First-principles data

formula, space group, case, functional, remark, result, experiment
ScGaAl4N6, Cm, -, GGA-PBE, -, calculated smallest direct gap 3.612 eV, -
InRh2Ge3, "Fmm2, #42", -, AM05, -, volume 16.3 Å³/atom, -
ZrSrO3, "P4mm, #99", at a pressure of 5 GPa, rigid-ion Morse (force field), -, enthalpy relative to the Pm-3m structure 0.00 meV/atom, -
ReTiS4, "P-6m2, #187", at a pressure of 2 GPa, PBE+D3(BJ), -, magnetic moment 0.08 μB/atom, -
AlAg, "P-6m2, #187", -, GGA-PBEsol, -, density of states within about 0.2 eV of the Fermi level 0.231 states/eV per atom; mean Fermi velocity 10.16 10⁵ m/s, -
CuNaK3Cl6, "R-3m, #166", -, r²SCAN, -, density of states within about 0.4 eV of the Fermi level 0.237 states/eV per atom; largest spin moment on one atom 0.551 μB, -
wurtzite InN, "P6_3mc, #186", -3% equibiaxial strain in (10-10), GFN1-xTB (tight binding), -, lowest optical phonon at the zone centre (negative if imaginary) 65.09 cm⁻¹, -
NbWO4, Cmmm, "+3% biaxial strain in the (001) plane, other dimensions held", GGA-PBE, without LO-TO splitting, highest zone-center phonon 565 cm-1, -
Mn2AlAs3, P-6m2, at 6 GPa, MACE-MPA-0 (machine-learned potential), doubtful: it relaxed to a cell whose proportions differ from the given one's by over 8%, volume 15.5 Å³/atom, -
ScAlO3, C2/m, on the lattice of ScGaO3, GGA-PBEsol, -, mean distance to the nearest neighbour 1.852 Å; mean distance from the Al site to its 4 nearest neighbours 1.809 Å, -
Pt5TlSi, P4/mmm, -, GGA-PBEsol, -, lattice constant a 3.959 Å; lattice constant c 7.151 Å; density 17.90 g/cm³; mean distance to the nearest neighbour 2.546 Å; shortest distance from Si to its first shell of neighbours 2.444 Å; longest distance from Si to its first shell of neighbours 2.444 Å, -
NbTa2Ti3C6, "P3m1, #156", -, GGA-PBEsol, -, density of states within about 0.4 eV of the Fermi level 0.290 states/eV per atom, -
PtGeSeTe, "P4/mmm, #123", -, GGA-PBEsol, -, elastic Debye temperature 260.7 K, -
InAlSb2, P-4m2, +0.8% uniaxial strain along [001], GGA-PBE, -, lowest optical phonon at the zone centre (negative if imaginary) 52.61 cm⁻¹, -
Al3Sc2B3N8, "Pm, #6", at a pressure of 4 GPa, mBJ, -, electron effective mass 1.68 m_e, -
ordered Si2.5Ge0.5C2, "Cm, #8", -, GGA-PBEsol, -, shortest distance from Si to its first shell of neighbours 1.886 Å; longest distance from Si to its first shell of neighbours 1.960 Å, -
W2MoReS8, P-6m2, -, PBE+D3(BJ), -, lattice constant a 3.154 Å; lattice constant c 24.09 Å; density 7.251 g/cm³; mean distance to the nearest neighbour 2.402 Å; shortest distance from S to its first shell of neighbours 2.392 Å; longest distance from S to its first shell of neighbours 2.409 Å, -
3R-MoSe2, "R3m, #160", -, rev-vdW-DF2, without LO-TO splitting, highest zone-center phonon 341 cm-1, "MoSe2 (bilayer, P63/mmc): highest zone-centre phonon 354 cm⁻¹ (few layers, 2 layers, 4 K, near-resonant Raman)"
Sn8AuPd, "C222, #21", -, GGA-PBE, -, density of states within about 0.2 eV of the Fermi level 0.418 states/eV per atom, -
LuInO3, "R32, #155", -, GGA-PBE, -, electron effective mass 0.27 m_e, -
MoW2Ge3Si3, "Cm, #8", "(001) in-plane biaxial strain of +1.5%, no out-of-plane cell relaxation", rev-vdW-DF2, -, density of states within about 0.2 eV of the Fermi level 0.172 states/eV per atom, -
GaS, "P6_3mc, #186", [1-100]–[11-20] shear strain: +2.25%, r2SCAN+rVV10, -, hole mass (harmonic mean over directions) 0.426 m_e, -
GaInSeTe, "Cm, #8", -, RPBE+D3, -, calculated smallest direct gap 0.232 eV, -
PdPtFe, "P3m1, #156", with the lattice vectors of FePtNi, GGA-PBE, -, mean distance to the nearest neighbour 2.545 Å; mean distance from the Pd site to its 12 nearest neighbours 2.664 Å, -